We ran optB88-vdW on Zr substituting for Sn in Sr2SnO4 (space group P42/ncm) (1 in 4) and found that its calculated widest band gap in the vicinity of the Fermi level is 3.210 eV and its calculated electronic gap between occupied and empty levels is 3.210 eV. Measurements on undoped Sr2SnO4 (Cmce) find an optical gap of 4.6 eV (roughly, at an unstated temperature, by optical absorption).
When Ba5P4 (space group Cmce) is calculated with DD-r2SCANH, the calculated widest band gap in the vicinity of the Fermi level is 1.746 eV and the calculated electronic gap between occupied and empty levels is 1.746 eV.
When W substituting for Mo (site 1 of 2) in α-NiMoO4 (space group C2/m) (25% W) is calculated with hybrid DFT (HSE06), the calculated widest band gap in the vicinity of the Fermi level is 4.252 eV, the calculated electronic gap between occupied and empty levels is 4.252 eV, the net magnetic moment of the simulation cell (spin only) is 8 Bohr magnetons and the maximum site-projected spin moment is 1.747 Bohr magnetons. Experiment gives undoped NiMoO4 (C2/m) a band gap of 2.2 eV.
When neutral V_Zn (site 3 of 7) in monoclinic Zn₇MgO₈ (space group Cm) (calculated in a cell of 32 atoms) is calculated with r2SCAN+rVV10, the calculated widest band gap in the vicinity of the Fermi level is 1.435 eV and the calculated electronic gap between occupied and empty levels is 0.000 eV.
When Be_Te (4-fold site) in tetragonal Ga₂Te₅ (digallium pentatelluride) (space group I4/m) (1/20 substitution) is calculated with revPBE0, the calculated widest band gap in the vicinity of the Fermi level is 2.118 eV and the calculated electronic gap between occupied and empty levels is 2.118 eV. As measured, Ga2Te5 (I4/m) has a smallest direct gap of 1.36 eV (film, optical absorption corrected for scattering).
We ran DFT (PBEsol) on a neutral Cl vacancy in KICl2 (space group C2/c) (32-atom cell) and found that its calculated widest band gap in the vicinity of the Fermi level is 1.169 eV and its calculated electronic gap between occupied and empty levels is 0.714 eV.
When Ti_Nb in monoclinic NbTaK₂O₆ (space group Cm) (1/4 substitution) is calculated with hybrid DFT (HSE06), the calculated widest band gap in the vicinity of the Fermi level is 3.221 eV, the calculated electronic gap between occupied and empty levels is 0.000 eV and the maximum site-projected spin moment is 0.102 Bohr magnetons. In the lab, undoped KTa0.5Nb0.5O3 (alloy) shows a band gap of 3.6 eV.
We ran DFT (r2SCAN) on neutral V_O (next to 1 Mn and 1 Ti) in trigonal MnTi₂Ba₃O₉ (space group P3̄m1) (calculated in a cell of 30 atoms) and found that its calculated widest band gap in the vicinity of the Fermi level is 0.966 eV and its calculated electronic gap between occupied and empty levels is 0.966 eV.